First-principles data

CaCl$_2$ (calcium chloride) (space group No. 225), +1% biaxial strain in the (001) plane by PBEsol → lowest zone-center optical phonon frequency (negative if imaginary) 151.1 1/cm, ε$_∞$ (isotropic average) 3.197, orientationally averaged refractive index in the long-wavelength limit 1.788, n$_e$ − n$_o$ -0.002; vs experiment: unstrained CaCl2 (Pnnm): refractive index = 1.52 (at 589 nm, 298 K)
Al$_2$AsP (space group No. 156), -1.5% biaxial strain in the (10-10) plane by PBE+D3 → lowest zone-center optical phonon frequency (negative if imaginary) 81.98 1/cm
L12 ScAl$_3$ (space group No. 221), +1.5% biaxial strain in the (001) plane, other dimensions held by PET-OMat-S (machine-learned potential) → lowest zone-center optical phonon frequency (negative if imaginary) 213.8 1/cm
willemite-II Si3N4 (space group I-43d), at 4 GPa by GFN1-xTB (tight binding) → lowest zone-center optical phonon frequency (negative if imaginary) 232.6 1/cm
InGa2As2Sb (space group Imm2), +2% biaxial strain in the (001) plane by PET-OMat-S (machine-learned potential) → lowest zone-center optical phonon frequency (negative if imaginary) 51.89 1/cm
Sn$_2$AlTaO$_6$ (tin aluminum tantalum oxide) (space group No. 123) by PBE → lowest zone-center optical phonon frequency (negative if imaginary) -144.9 1/cm
Ga$_4$As$_3$ (gallium arsenide) (space group No. 166) by PET-OMat-S (machine-learned potential) → lowest zone-center optical phonon frequency (negative if imaginary) 26.41 1/cm
ZnGeN2 (space group R-3m), +1.5% biaxial strain in the (10-10) plane, other dimensions held by PET-OMAD-S (machine-learned potential) → lowest zone-center optical phonon frequency (negative if imaginary) 73.83 1/cm
CdTiO$_2$Cl$_2$ (space group No. 25) by PBE+D3(BJ) → lowest zone-center optical phonon frequency (negative if imaginary) -130.7 1/cm
TaVN$_2$ (tantalum vanadium nitride) (space group No. 187), +1% biaxial strain in the (0001) plane by PBEsol → lowest zone-center optical phonon frequency (negative if imaginary) 223.6 1/cm
BaSrZr$_2$O$_6$ (barium strontium zirconium oxide) (space group No. 38) by PBEsol → lowest zone-center optical phonon frequency (negative if imaginary) -29.36 1/cm, ε$_∞$ (isotropic average) 4.782, orientationally averaged refractive index in the long-wavelength limit 2.187
AlBN$_2$ (space group No. 160), +1% biaxial strain in the (0001) plane by PBEsol → lowest zone-center optical phonon frequency (negative if imaginary) 300.8 1/cm
Zr$_3$GeO$_8$ (space group No. 38) by SevenNet-l3i5 (machine-learned potential) → lowest zone-center optical phonon frequency (negative if imaginary) 48.76 1/cm
LiZnAlF$_6$ (lithium zinc aluminum fluoride) (space group No. 149) by PBEsol → lowest zone-center optical phonon frequency (negative if imaginary) 143.7 1/cm, ε$_∞$ (isotropic average) 2.252, orientationally averaged refractive index in the long-wavelength limit 1.501, n$_e$ − n$_o$ 0.000
NbP (niobium phosphide) (space group No. 109), +1.5% biaxial strain in the (100) plane by PBE → lowest zone-center optical phonon frequency (negative if imaginary) 175.5 1/cm
Li2PdH4 (space group I4/mmm) by PBEsol → lowest zone-center optical phonon frequency (negative if imaginary) 230.9 1/cm, ε$_∞$ (isotropic average) 5.164, orientationally averaged refractive index in the long-wavelength limit 2.272
CuCd2GaS4 (space group I-42m) by PET-MAD-S 1.6 (machine-learned potential) → lowest zone-center optical phonon frequency (negative if imaginary) 61.14 1/cm
NbRu intermetallic (space group No. 123), -1% uniaxial strain along [110] by SevenNet-0 (machine-learned potential) → lowest zone-center optical phonon frequency (negative if imaginary) -44.16 1/cm
PbSnCSe (space group No. 156) by LDA → lowest zone-center optical phonon frequency (negative if imaginary) 17.11 1/cm
SnSe$_2$ (tin selenide), two-dimensional crystal, +6% biaxial strain in its plane by optB88-vdW → lowest zone-center optical phonon frequency (negative if imaginary) 102.1 1/cm
cubic perovskite BaTiO$_3$, -2.4% uniaxial strain along [110] by SevenNet-l3i5 (machine-learned potential) → lowest zone-center optical phonon frequency (negative if imaginary) -253.1 1/cm
Ge$_3$Si (space group No. 187), -3% uniaxial strain along [0001] by r²SCAN → lowest zone-center optical phonon frequency (negative if imaginary) 49.30 1/cm
CdF2 (space group P42/mnm) by PBE → lowest zone-center optical phonon frequency (negative if imaginary) 45.19 1/cm, ε$_∞$ (isotropic average) 2.575, orientationally averaged refractive index in the long-wavelength limit 1.605, n$_e$ − n$_o$ 0.044; vs experiment: CdF2 (C1 (fluorite), Fm-3m): refractive index = 1.56 (at 589 nm); CdF2 (Fm-3m): electronic permittivity = 2.4
CdZn$_2$O$_3$ (cadmium zinc oxide) (space group No. 186) by PBEsol → lowest zone-center optical phonon frequency (negative if imaginary) 28.12 1/cm
HfMo$_2$N$_3$ (hafnium molybdenum nitride) (space group No. 164) by SevenNet-l3i5 (machine-learned potential) → lowest zone-center optical phonon frequency (negative if imaginary) 48.45 1/cm
α-PbO (space group P4/nmm) by PBE+D3 → lowest zone-center optical phonon frequency (negative if imaginary) 75.30 1/cm
LaHg$_2$ intermetallic (space group No. 191) by PBE → lowest zone-center optical phonon frequency (negative if imaginary) 39.17 1/cm
Te-I, at 1.5 GPa by vdW-DF-C09 → lowest zone-center optical phonon frequency (negative if imaginary) 76.63 1/cm
NiAl$_9$ intermetallic (space group No. 187) by MACE-MPA-0 (machine-learned potential) → lowest zone-center optical phonon frequency (negative if imaginary) 24.53 1/cm
ZrS$_2$ (zirconium sulfide), two-dimensional crystal by SevenNet-l3i5 (machine-learned potential) → lowest zone-center optical phonon frequency (negative if imaginary) 156.0 1/cm
HgZnS$_2$ (mercury zinc sulfide) (space group No. 156), -1% biaxial strain in the (10-10) plane by PBE+D3(BJ) → lowest zone-center optical phonon frequency (negative if imaginary) 20.47 1/cm
wurtzite InAs (space group No. 186) by r²SCAN → lowest zone-center optical phonon frequency (negative if imaginary) 42.07 1/cm